formula & space group & measured & functional & result \\
\hline
LiTaSe3 & C2 & - & r²SCAN & electron effective mass for density of states calculations 1.4 m_0; N_C (300 K) 4.3e+19 cm^-3; energy offset of the second conduction band from the first 0.18 eV; valence-band hole effective mass 1.1 m_0; m*_DOS,h 4.0 m_0; effective density of states for holes at T = 300 K 2e+20 cm^-3 \\
(BBrCl2)(BBr3) & Pm & - & r2SCAN+rVV10 & electron effective mass for density of states calculations 3.7 m_0; N_C (300 K) 1.8e+20 cm^-3; energy offset of the second conduction band from the first 0.22 eV; valence-band hole effective mass 2.5 m_0; m*_DOS,h 6.6 m_0; effective density of states for holes at T = 300 K 4.3e+20 cm^-3 \\
CuScAs2O7 & C2 & - & r²SCAN & linear pressure coefficient of E_g 4.6 meV/GPa; calculated slope of E_g versus the natural logarithm of volume -0.52 eV; calculated logarithmic volume derivative of the minimum direct bandgap -0.84 eV; incompressibility K 113 GPa \\
PtAu2Sn4 & C2/m & - & r²SCAN & DOS(E_F) (with SOC) 0.34 per eV per atom \\
Nb4NiC2 & Cmcm & - & r²SCAN & ħω_p 2.81 eV; rms Fermi velocity ⟨v_F²⟩^(1/2) 2.65 ×10⁵ m/s; ρ·λ 18.5 ×10⁻¹⁶ Ω m²; lowest plasma frequency ω_p 2.14 eV; plasma frequency along the direction where it is highest 3.51 eV; best-axis ρλ 12.6 ×10⁻¹⁶ Ω m² \\
Mn3Fe2Ge3 & P6_3/mcm & - & r²SCAN & magnetic moment per atom 1.8 μB/atom \\
Sr2LaInSe4 & P2/m & - & r2SCAN+rVV10 shifted to the HSE06 gap & long-wavelength refractive index 2.58; optical dielectric constant 6.66; refractive index at 589 nm 3.00; long-wavelength Δn 0.137; birefringence Δn at 589 nm 0.502; direct optical absorption onset E_onset at 1 μm⁻¹ 2.00 eV \\
EuHfS3 & Pnma & - & r2SCAN+U & maximum magnon velocity 0.15 km s⁻¹ \\
Cu2ZrSe2S & C2/m & - & r²SCAN & electron effective mass along b 0.35 m_0; electron effective mass m_e* at 24° to [101] 0.97 m_0; electron effective mass m_e* at 28° to [10−1] 2.4 m_0 \\
Rb3K2TlF6 & C2/m & - & r²SCAN & V/N 21 A^3/atom \\
Ba2Pd2Zn & C2/c & - & r²SCAN & elastic shear modulus 15.4 GPa; modulus of elasticity 41.4 GPa; Poisson ratio 0.34; theoretical density 6.95 g cm⁻³; incompressibility K 42.8 GPa; A_U 0.52 \\
SmAuAs2 & Pnma & - & r²SCAN & optical reflectivity R at 450 nm 50 %; optical reflectivity R at 550 nm 52 %; optical reflectivity R at 633 nm 49 %; optical reflectivity R at 650 nm 49 % \\
Ba3Ti2O7 & I4/mmm & - & HSE & calculated E_g (direct) 3.42 eV; calculated band gap with SOC 3.39 eV \\
C3H3LiMnO6 & P2_13 & - & r2SCAN+U+rVV10 & E_above_hull 141 meV atom⁻¹; theoretical density 2.02 g cm⁻³ \\
AgZn2Al2 & R-3m & - & r²SCAN & E_form 0.0 eV atom⁻¹ \\
Ag3VO4 & Pmn2_1 & - & r2SCAN shifted to the HSE06 gap & refractive index along the a axis at 589 nm 2.40; b-axis refractive index at 589 nm 2.34; n_c(589 nm) 2.44 \\
Tl2Hg2PtBr8 & C2/m & - & r2SCAN+rVV10 & E_form -0.6 eV atom⁻¹ \\
VCrCoSi & F-43m & - & r²SCAN & optical reflectivity R at 450 nm 68 %; optical reflectivity R at 550 nm 52 %; optical reflectivity R at 633 nm 51 %; optical reflectivity R at 650 nm 52 % \\
Na2UGeSe4 & P2/m & - & r2SCAN+rVV10 & mean atoms-in-molecules (AIM) basin volume for Na 9.6 Å^3; mean atoms-in-molecules (AIM) basin volume for U 20.8 Å^3; mean atoms-in-molecules (AIM) basin volume for Ge 18.4 Å^3; mean atoms-in-molecules (AIM) basin volume for Se 35.3 Å^3 \\
ZnSnAs2 & P-4m2 & ZnSnAs2 (I-42d): band gap = 0.7 eV (polycrystal, thermal gap from Arrhenius slope of high-temperature conductivity); ZnSnAs2 (chalcopyrite, I-42d): band gap = 0.73 eV (at Γ) & HSE & calculated E_g (direct) 0.53 eV; calculated band gap with SOC 0.41 eV; calculated direct band gap with SOC 0.41 eV \\
C8H8O3 & Cc & - & r2SCAN+rVV10 & E_above_hull 190 meV atom⁻¹; cohesive energy 5.03 eV atom⁻¹; theoretical density 1.47 g cm⁻³ \\
Sc5CuZn4 & P4/mmm & - & r²SCAN & mean Bader effective charge Q_B of Sc 1.46 e; mean Bader effective charge Q_B of Cu -1.58 e; mean Bader effective charge Q_B of Zn -1.43 e \\
GaSiSe3 & P-31m & - & r2SCAN+rVV10 & main component V_zz of the EFG tensor at Se 18.4 ×10²¹ V/m²; EFG asymmetry (Se) 0.25 \\
CaLaNiGa & Amm2 & - & r²SCAN & elastic constant C44 24.8 GPa; elastic constant C55 22.3 GPa; elastic constant C66 19.0 GPa \\
TlP2IO8 & C2/m & - & r²SCAN & E_above_hull 102 meV atom⁻¹; cohesive energy 4.21 eV atom⁻¹; theoretical density 4.62 g cm⁻³; formation energy with SOC -1.447 eV atom⁻¹ \\
NaBrF2 & P63/mmc & - & r²SCAN & 4p-projected electron count per Br site in the occupied bands 4.5; centre of gravity of the occupied Br 4p states with respect to the top of the valence band -1.88 eV; 2p-projected electron count per F site in the occupied bands 5.5; centre of gravity of the occupied F 2p states with respect to the top of the valence band -4.14 eV \\
Bi25FeO39 & R3 & - & HSE & maximum absolute local magnetic moment on Fe (atomic-sphere integration) 3.80 μ_B; maximum absolute local magnetic moment on O (atomic-sphere integration) 0.17 μ_B \\
Sc13Sn2 & P-1 & - & r²SCAN & scandium 3d density of states at the Fermi energy per eV per scandium atom 1.02; tin 5s density of states at the Fermi energy per eV per tin atom 0.012; tin 5p density of states at the Fermi energy per eV per tin atom 0.19 \\
TeO3 & P6_322 & TeO3 (R-3c): volume = 11.35 Å³/atom (diffraction) & r²SCAN & V/N 11 A^3/atom \\
Cu3Zn & P6_3/mmc & - & r²SCAN & g(E_F) 0.25 per eV per atom \\
Sc4Ni3Pt2 & C2/m & - & r²SCAN & V/N 16 A^3/atom \\
Pt4SeS3 & P-4m2 & - & r2SCAN + spin-orbit coupling & spin-orbit-induced spin splitting in the valence band 0.00 meV; CB spin splitting 0.00 meV; linear spin-splitting coefficient of the conduction band 0.10 eV Å \\